With vdW-DF, we obtain for HfMoPt8 in P-1 (-1.2% uniaxial strain along [001]) a cell volume per atom of 16.5 Å3/atom.
With MACE-MPA-0 (machine-learned potential), we obtain for As2 O5 in Cmmm, no. 65 a cell volume per atom of 11.6 Å3/atom. As measured, As2 O5 (P212121) has a volume of 12.07 Å³/atom (diffraction).
Calculations on Mo2 W1 in Fmmm, no. 69 (+2% [010] uniaxial strain) with DFT (PBE) yield a cell volume per atom of 16.1 Å3/atom.
Calculations on Hf4ZrS2Se8 in P-3m1 (at 6 GPa) with PBE+D3(BJ) yield a cell volume per atom of 21.1 Å3/atom.
Calculations on Cd4 S3 Se3 Zn2 in P3m1, no. 156 with MACE-MPA-0 (machine-learned potential) yield a cell volume per atom of 26.0 Å3/atom.
Calculations on L10 FeNi with DFT (PBEsol) yield a cell volume per atom of 10.8 Å3/atom. In the lab, it shows a volume of 11.49 Å³/atom (diffraction).
With MACE-MPA-0 (machine-learned potential), we obtain for Al4 Cd1 Cu1 O8 in F-43m, no. 216 a cell volume per atom of 10.3 Å3/atom.
With SevenNet-l3i5+D3(BJ) (machine-learned potential), we obtain for ordered Na0.75Li0.25S in P-3m1, no. 164 (biaxially strained by +1.2% in the (0001) plane) a cell volume per atom of 19.7 Å3/atom.
With WC, we obtain for ordered AlP0.8As0.2 in Imm2, no. 44 a cell volume per atom of 21.2 Å3/atom.
Calculations on ordered SnS0.5Te0.5 in Pm, no. 6 with DFT (PBE) yield a cell volume per atom of 31.7 Å3/atom.
With DFT (PBE), we obtain for Ti1 W1 in Cmmm, no. 65 (biaxially strained by +2% in the (010) plane) a cell volume per atom of 16.5 Å3/atom.
With optB88-vdW, we obtain for Pd3NiGeSi3 in Pm a cell volume per atom of 15.0 Å3/atom.
Calculations on ordered Nb0.75Ta0.25O2 in C222, no. 21 (biaxially strained by +2% in the (100) plane) with r2SCAN meta-GGA yield a cell volume per atom of 12.3 Å3/atom.
Calculations on In2GaAlN4 in Ama2 with r2SCAN meta-GGA yield a cell volume per atom of 13.1 Å3/atom.
Calculations on B7 C1 Cr1 V1 in Pm, no. 6 (biaxially strained by +0.75% in the (001) plane) with WC yield a cell volume per atom of 7.4 Å3/atom.
With PBE+D4, we obtain for CuAlCl4 in P2/m (-1.2% uniaxial strain along [100]) a cell volume per atom of 20.5 Å3/atom. As measured, unstrained CuAlCl4 (Pna21) has a volume of 25.06 Å³/atom (293 K, diffraction).
With r2SCAN+D3(BJ), we obtain for Nb1 S4 Te4 W3 in P3m1, no. 156 a cell volume per atom of 21.7 Å3/atom.
Calculations on cubic Sr2NiMoO6 (biaxially strained by +1% in the (001) plane) with DFT (PBEsol) yield a cell volume per atom of 12.1 Å3/atom. Measurements on unstrained Sr2NiMoO6 (I4/m) find a volume of 12.16 Å³/atom (diffraction).
Calculations on Hf1 N3 Nb1 Zr1 in I4mm, no. 107 (biaxially strained by -0.8% in the (001) plane) with SevenNet-l3i5 (machine-learned potential) yield a cell volume per atom of 11.6 Å3/atom.
With PET-OMAD-S (machine-learned potential), we obtain for Ge3 Si5 Ta2 W2 in Pm, no. 6 (+1.2% [001] uniaxial strain) a cell volume per atom of 14.5 Å3/atom.
With DFT (PBE), we obtain for hcp K a cell volume per atom of 73.2 Å3/atom. In the lab, K (Im-3m) shows a volume of 75.62 Å³/atom (diffraction).
Calculations on SnTiS4 in P-4m2 with PET-OMat-S (machine-learned potential) yield a cell volume per atom of 21.1 Å3/atom.
Calculations on Bi1 O4 Sb1 in P-4m2, no. 115 with MACE-MPA-0 (machine-learned potential) yield a cell volume per atom of 13.0 Å3/atom. In the lab, Bi1 O4 Sb1 (C2/c) shows a volume of 12.86 Å³/atom (293 K, diffraction).
Calculations on Ge2NbZrO6 in P4/mmm with SevenNet-0 (machine-learned potential) yield a cell volume per atom of 13.9 Å3/atom.